When Nb3Sb in Pm-3n is calculated with MS1, the volume is 18.2 A^3/atom. When it is measured, the volume is 18.19 Å³/atom (diffraction).
We ran DFT-PBEsol on CaAgSn in #5 and found that its volume is 23.6 A^3/atom.
We ran DFT-r2SCAN on rhombohedral perovskite LaCuO₃ (+1.2% axial strain in the [11-20] direction) and found that its volume is 11.5 A^3/atom. Experimentally, unstrained LaCuO3 (R-3c) has a volume of 11.54 Å³/atom (diffraction).
When caesium peroxide in #64 is calculated with DFT (LDA), the volume is 24.1 A^3/atom. Experiment gives CsO (Immm) a volume of 26.11 Å³/atom (diffraction).
When La4Cu2AuGe in Pmm2 is calculated with DFT-HSE06, the volume is 26.8 A^3/atom.
We ran DFT-HSE06 on ScCuO₂ in #113 and found that its volume is 10.9 A^3/atom. Experimentally, ScCuO2 (P63/mmc) has a volume of 12.79 Å³/atom (250 K, diffraction).
When La3YLu2Sb3Bi3 in Cm is calculated with PET-OMAD-S (machine-learned potential), the volume is 31.9 A^3/atom.
When HfPb₂ in #129 is calculated with SevenNet-l3i5 (machine-learned potential), the volume is 27.3 A^3/atom.
We ran DFT-PBEsol on SnGeSi₄ in #156 (external pressure of 2 GPa) and found that its volume is 22.1 A^3/atom.
We ran DFT-r2SCAN on HfPtGa in #187 and found that its volume is 17.0 A^3/atom.
We ran rMS-RPBEl on In₂Ga₂PAs₃ in #156 (external pressure of 6 GPa) and found that its volume is 23.5 A^3/atom.
We ran r²SCAN+SOC on Ge2SnS2Te in P3m1 and found that its volume is 25.1 A^3/atom.
We ran DFT-PBEsol on ZnHgBi₂As₂ in #6 and found that its volume is 24.0 A^3/atom.
We ran MACE-MPA-0 (machine-learned potential) on VInBiF₆ in #143 (remark: doubtful: it relaxed to a cell whose proportions differ from the given one's by over 8%) and found that its volume is 20.7 A^3/atom.
We ran DFT-r2SCAN on ScAgS₂ in #156 and found that its volume is 20.9 A^3/atom.
We ran MACE-MPA-0 (machine-learned potential) on SrLaAgAl in #216 and found that its volume is 29.0 A^3/atom.